First-principles data

HSEsol run on Zr2TiS3Se3 [Cm], sheet, 2 layers finished: calculated bandgap energy = 0.8 eV
DFT (PBEsol) run on Tl2Te3 [C2/c] finished: calculated bandgap energy = 0.2 eV [measured: band gap = 0.7 eV (single crystal, conductivity and Hall effect)]